At the PBEsol+DMFT level, L12 CrPd3 (shear strain of +4.5% between the [110] and [001] directions) (remark: not the ground state) shows a calculated band-gap energy of 0.00 eV. At the PBEsol level, Hf2PdSb3 [P-4m2] shows a calculated band-gap energy of 0.00 eV. According to HSE06, KSmSe2 [R-3m] (under 1 GPa pressure) has a calculated band-gap energy of 0.00 eV. According to HISS, La6CuAuGa4 [I4/mmm] has a calculated band-gap energy of 0.00 eV. At the DD-r2SCANH level, RaMgPH [P3m1] (cell parameters taken from RaMgAsH) shows a calculated band-gap energy of 3.03 eV. According to TPSS, Sc4Sb3Se [Pm-3m] has a calculated band-gap energy of 0.00 eV. According to HSE06, Mg2ZnCdSn2O8 [Imm2] has a calculated band-gap energy of 3.48 eV. According to r²SCAN, Hg4SSe3 [R3m] (cell parameters taken from Cd4SSe3) has a calculated band-gap energy of 0.00 eV. According to HSE06, SrLaAuSTe2 [Cmcm] (+0.8% biaxial strain in the (001) plane) has a calculated band-gap energy of 1.44 eV. At the HSE06 level, HfNbTiN3 [P312] shows a calculated band-gap energy of 0.00 eV. According to HSE06, SrCuAgGeS3Se [P1] (remark: doubtful: this method may have relaxed the cell to another structure than the given one) has a calculated band-gap energy of 1.75 eV. At the WC level, Sr2OTe [P4/nmm] shows a calculated band-gap energy of 1.92 eV. At the PBEsol level, CsNa2BiBr6 [R3] (ε_biax = +2.4% in the (0001) plane, all other strains zero) shows a calculated band-gap energy of 3.52 eV. At the SCAN0 level, MgHfN2 [R-3m] shows a calculated band-gap energy of 3.25 eV. At the PBE0-1/3 level, In7AlSb8 [R3m] shows a calculated band-gap energy of 1.42 eV. At the PBEsol+SOC level, ScFeCo2C [P4/mmm] shows a calculated band-gap energy of 0.00 eV. According to HSE06, tetragonal zirconia (under 20 GPa pressure) has a calculated band-gap energy of 5.69 eV. As measured, ZrO2 (tetragonal, P42/nmc) at ambient pressure has a band gap of 5.8 eV. According to mBEEF, Rb2CdO2 [I4/mmm] has a calculated band-gap energy of 2.16 eV. According to HSE06, CaTiF6 (calcium hexafluorotitanate) [C2/m] has a calculated band-gap energy of 7.13 eV. According to PBEsol, MgSc3Cu2 [P4/mmm] has a calculated band-gap energy of 0.00 eV. At the LDA level, GaSnSb [P-3m1] (+3% uniaxial deformation along [1-100]) shows a calculated band-gap energy of 0.00 eV. At the r²SCAN level, PNO [Cc] shows a calculated band-gap energy of 5.80 eV. At the rMS-RPBEl level, V3Si2 [P4/mbm] shows a calculated band-gap energy of 0.00 eV. At the vdW-DF3-opt2 level, MgMoO4 (magnesium molybdate) [I4_1/a] shows a calculated band-gap energy of 2.30 eV. In the lab, MgMoO4 (C2/m) shows an optical gap of 4.97 eV (the energy at which the edge's Urbach tails converge, from 100 to 500 K, by optical absorption, on a single crystal). According to OFR2, NaO3 (sodium ozonide) [P2_1] has a calculated band-gap energy of 0.00 eV. At the HSE06 level, RbHS (rubidium hydrosulfide) [P2_1/m] shows a calculated band-gap energy of 4.24 eV. At the r2SCAN+SOC level, Ta2W2Mo [I4mm] shows a calculated band-gap energy of 0.00 eV. At the HISS level, Ni6SiAs [P4/mmm] (on the lattice of Ni6SiSb) shows a calculated band-gap energy of 0.00 eV. According to HSE06, Zn4SSe3 [Cm] (-1% isotropic strain within the (001) plane) has a calculated band-gap energy of 2.58 eV. According to GW (G0W0@r2SCAN), Ag2Al2S3O [Pc] has a calculated band-gap energy of 2.84 eV. At the LAK level, SnCd3SSe3 [R3m] (at 1 GPa) shows a calculated band-gap energy of 0.00 eV. According to PBE0, AuCuHgSnS4 [I-4] has a calculated band-gap energy of 1.07 eV.